Compound	Space group	Case	Theory	Remark	Result	observed
HfTi2GeO8	Cmmm	-	r2SCAN meta-GGA	-	average volume per atom 11 A^3/atom	-
InBiPb$_{2}$S$_{5}$	Cmc2$_{1}$, #36	fixed Ba$_{2}$BiInS$_{5}$ cell	DFT (PBEsol)	-	computed bandgap energy 1.2 eV	-
InAg$_{2}$Sc$_{3}$	P4/mmm, #123	-	r2SCAN meta-GGA	-	formation energy per atom -0.4 eV/atom	-
hexagonal BaF$_{2}$	-	at 8 GPa	DFT (PBEsol)	-	computed bandgap energy 5.7 eV	BaF2 (Fm-3m) at ambient pressure: band gap 10.5 eV
2H-WTe$_{2}$	-	uniaxially strained by +1.5% along [11$\bar{2}$0]	r2SCAN+rVV10	-	a-axis lattice constant 3.551 Å; lattice parameter c 14.20 Å; crystallographic density D$_{x}$ 9.320 g/cc; mean nearest-neighbour distance 2.723 Å; distance from tellurium to the closest atom in its first coordination shell 2.723 Å; longest Te–X distance (X = first-shell neighbor) 2.734 Å	unstrained WTe2 (orthorhombic, Pmn21): density 9.43 g/cm³ (298 K)
MoFeSr$_{2}$O$_{6}$	P4/mmm, #123	P4/mmm-type order, 33% pairs of dissimilar atoms	r2SCAN meta-GGA	-	average volume per atom 12 A^3/atom	MoFeSr2O6 (I4/mmm): volume 12.28 Å³/atom (diffraction)
PtPdY$_{3}$La$_{2}$	P$\bar{1}$, #2	(001) plane strained biaxially by +1.5%, remaining dimensions unchanged	N12	-	electronic DOS in a window of about ±0.4 eV centered on the Fermi energy 1.412 states/eV per atom	-
C$_{10}$H$_{22}$MnN$_{4}$O$_{16}$P$_{4}$	P$\bar{1}$, #2	at 5 GPa	r2SCAN+rVV10	-	a-axis lattice constant 6.839 Å; cell length b 8.441 Å; lattice parameter c 8.660 Å; crystallographic density D$_{x}$ 2.310 g/cc; mean nearest-neighbour distance 1.175 Å; distance from phosphorus to the closest atom in its first coordination shell 1.494 Å	C10H22MnN4O16P4 (P-1): a = 7.441, b = 8.566, c = 9.68 Å (single crystal, 153 K, single-crystal X-ray diffraction, on the paper's own axes)
SnS$_{2}$	-	2D form, strained +2.4% along both in-plane axes	PET-OMAD-S (machine-learned potential)	-	lowest zone-center optical phonon frequency (negative if imaginary) 191.3 cm-1	-
Os9O10	P-1	-	DFT (PBEsol)	-	average volume per atom 11 A^3/atom	-
Pt$_{2}$WMoNbSi$_{6}$	P1, #1	P1-type order, 100% pairs of dissimilar atoms	HSE06 hybrid DFT	-	computed bandgap energy 0.0 eV	-
C$_{6}$H$_{6}$Se$_{4}$	P2$_{1}$, #4	-	r2SCAN+D3(BJ)	-	average volume per atom 14 A^3/atom	-
C$_{7}$H$_{5}$As	Pc, #7	-	r2SCAN+D3(BJ)	-	B$_{0}$ 7 GPa	-
HfGa2-type Al$_{2}$Ti	-	at 10 GPa	SOGGA	-	electronic DOS in a window of about ±0.4 eV centered on the Fermi energy 0.418 states/eV per atom	-
V$_{2}$MgB$_{6}$	P6/mmm, #191	-	vdW-DF-cx	doubtful: it includes the strain energy of another functional's geometry	formation energy per atom -0.6 eV/atom	-
WGaInO$_{6}$	P$\bar{3}$1c, #163	uniaxially strained by -0.5% along [0001]	PET-MAD-S 1.6 (machine-learned potential)	-	E$_{strain}$ 0.126 meV per atom; applied uniaxial stress (σ > 0 for tension) -0.734 GPa	-
Ni$_{5}$Pt$_{6}$Co	Immm, #71	-	N12	-	electronic DOS in a window of about ±0.4 eV centered on the Fermi energy 1.460 states/eV per atom; spin polarisation near the Fermi level -38.46 %; largest local spin magnetic moment μ$_{spin}$ 1.852 μB	-
In2CoNiBi2	R3m	-	r2SCAN meta-GGA	-	electronic DOS in a window of about ±0.2 eV centered on the Fermi energy 0.440 states/eV per atom	-
Mn$_{2}$V	Fd$\bar{3}$m, #227	-	MACE-MPA-0 (machine-learned potential)	-	formation energy per atom -0.1 eV/atom	-
MoH$_{3}$F$_{3}$	R3m, #160	at 8 GPa	r2SCAN+rVV10	-	effective mass of electrons 2.73 m0	-
Sn$_{3}$Cu$_{2}$AuPd$_{6}$	Pmmm, #47	(010) plane strained biaxially by -2.25%, remaining dimensions unchanged	HSEsol+SOC	-	computed bandgap energy 0.0 eV	-
NiPdFe$_{3}$Mn$_{3}$	Cmcm, #63	-	DFT (PBEsol)	-	electronic DOS in a window of about ±0.4 eV centered on the Fermi energy 1.142 states/eV per atom; spin polarisation near the Fermi level 15.15 %; largest local spin magnetic moment μ$_{spin}$ 2.923 μB	-
ZnAg$_{2}$Cl$_{4}$	Aem2, #39	-	GFN1-xTB (tight binding)	doubtful	harmonic average of the effective mass of holes over crystal directions 5.456 m0	-
Ni$_{5}$Co$_{6}$Ir	Cmmm, #65	uniaxially strained by +4.5% along [001]	PET-OMat-S (machine-learned potential)	doubtful: it relaxed to a cell whose proportions differ from the given one's by over 8%	E$_{strain}$ 12.95 meV per atom; applied uniaxial stress (σ > 0 for tension) 8.636 GPa	-